[RPBE] Heusler GaNbNi2: E_f = -0.33 eV per atom
[hybrid DFT (HSE06)] Ba2EuSbO6 (Fm-3m), on the r2SCAN structure (remark: on the structure from r²SCAN): ε_inf = 3.88
[r2SCAN0] Bi4GeTe7 (P-3m1, trigonal): E_f = -0.21 eV per atom; vs measured: formation enthalpy -231.7 kJ/mol (298 K, EMF)
[HSE06 with spin-orbit coupling] trizinc diarsenide (P42/nmc, tetragonal), r2SCAN-optimized structure: calculated energy gap = 0.51 eV; vs measured: Zn3As2 (tetragonal): band gap 0.93 eV (300 K)
[r2SCAN+D3] orthoferrite TbFeO3 (remark: in its own antiferromagnetic order; 4f moments left out): net spin moment = 0.00 μB per atom
[r2SCAN+D3] kagome-staircase nickel orthovanadate: Ni spin moment = 1.60 μ_B; vs measured: ordered moment 2.28 μB (single crystal, for Ni, 0.1 K, single-crystal neutron diffraction)
[vdW-DF2] hexagonal Na3Sb (P63/mmc): length of lattice vector a = 5.409 Å, lattice parameter c = 9.611 Å; vs measured: a = 5.355, c = 9.496 Å (Na3As type)
[AM05] AlSc2 (P63/mmc, hexagonal): Sc spin moment = 0.00 μ_B